DFT results

HSEsol+SOC predicts that SrPt3Si2 in P6/mmm (on the lattice of SrPt3Ga2) has a calculated bandgap of 0.0 eV.
HSE06 gives Ba1 Si1 Sr1 in F-43m a calculated bandgap of 0.6 eV.
HISS predicts that Ba2Mg2O2SeTe in P3m1 has a calculated bandgap of 3.4 eV.
HISS gives LaYPd2 in Pm a calculated bandgap of 0.0 eV.
HSE06 gives Cu4 In1 Sc1 in F-43m (ε_[001] = +0.8%, uniaxial) a calculated bandgap of 0.0 eV.
HSE12s predicts that Co1 O1 in Cmc2<sub>1</sub> (remark: doubtful: it relaxed to a cell whose proportions differ from the given one's by over 8%) has a calculated bandgap of 2.8 eV.
r²SCAN gives InGa4N3Sb2 in R3m a calculated bandgap of 0.0 eV.
HISS predicts that In3 Mg3 Pt1 Rh2 in P-62m has a calculated bandgap of 0.0 eV.
BEEF-vdW predicts that In2 Se4 Sr1 in I422 has a calculated bandgap of 1.7 eV.
HSE06 predicts that S2 Se4 Sn3 in P-3m1 (same cell size and shape as Zr<sub>3</sub>S<sub>2</sub>Se<sub>4</sub>) has a calculated bandgap of 1.3 eV.
HSE06 gives Cu3 Zn1 in P6<sub>3</sub>/mmc a calculated bandgap of 0.0 eV.
MS2 gives AlB2-type TaB<sub>2</sub> (-3% strain along [11-20], no Poisson relaxation) a calculated bandgap of 0.0 eV. Experimentally, unstrained TaB2 (P6/mmm) has a band gap of 0 eV (metallic, no gap).
HSE06 gives TaMoB2 in Amm2 a calculated bandgap of 0.0 eV.
B3LYP gives Co1 K1 O2 in P4/nmm (+2% biaxial (001) strain at constant perpendicular cell length) (remark: not the ground state) a calculated bandgap of 2.9 eV.
HSE06 predicts that Au1 Br2 Cs1 in C2/m has a calculated bandgap of 4.5 eV.
HSE06 predicts that NbTaSi2C4 in P3m1 has a calculated bandgap of 0.0 eV.
HSE06 predicts that Cu3 Li1 Te4 Ti1 in P-43m has a calculated bandgap of 1.8 eV. Experimentally, it has a band gap of 1.34 eV (powder, diffuse reflectance).
TPSSh gives Ga1 I4 In2 Na1 in P2/m (ε_[001] = +1.5%, uniaxial) a calculated bandgap of 1.9 eV.
PBEsol predicts that Au1 La1 Mg1 Sb2 in P3m1 has a calculated bandgap of 0.1 eV.
HSE06 predicts that PtIn2 in Fm-3m (+2.4% biaxial strain in the (111) plane) has a calculated bandgap of 0.0 eV.
HSE06+D3(BJ) gives Bi2S2Te in C2/m a calculated bandgap of 1.6 eV.
HSE06 predicts that Al2 In1 N4 Sc1 in R-3m (at 2.5 GPa) has a calculated bandgap of 2.7 eV.
r²SCAN-L predicts that Ag1 Al1 S2 in P3m1 has a calculated bandgap of 2.1 eV. In experiments on Ag1 Al1 S2 (chalcopyrite, I-42d), the band gap is 3.13 eV.
HSE06 gives As1 Ga1 In2 Sb2 in P-4m2 (at 6 GPa) a calculated bandgap of 0.7 eV.
PBEsol gives Ge2 O5 Zn1 in C2/c a calculated bandgap of 1.8 eV.
DD-r²SCANH gives wurtzite BeSe (+3% biaxial (11-20) strain at constant perpendicular cell length) a calculated bandgap of 4.6 eV. In experiments on unstrained BeSe (F-43m), the band gap is 4.2 eV.
B1WC gives Ga2Se2Te in I41md (+4.5% biaxial strain in the (100) plane) a calculated bandgap of 2.1 eV.
mBEEF predicts that MgZn5O6 in P-3m1 (at 6 GPa) has a calculated bandgap of 2.1 eV.
r²SCAN+SOC predicts that La3 O1 Y1 in Pm-3m (at 2 GPa) has a calculated bandgap of 0.0 eV.
HSE06 predicts that Mg1 S6 Sr5 in C2/m (+2.4% strain along [010], no Poisson relaxation) has a calculated bandgap of 3.5 eV.
HSE06 predicts that ordered CdS<sub>0.6</sub>Te<sub>0.4</sub> in I-4m2 (ε_[001] = -1.5%, uniaxial) has a calculated bandgap of 1.4 eV. In experiments on CdS0.6Te0.4 (alloy), the optical gap is 1.54 eV (film, direct allowed transition, Tauc plot).
DD-RSH-CAM gives O3 Pd1 Sr1 in P6<sub>3</sub>22 a calculated bandgap of 5.0 eV.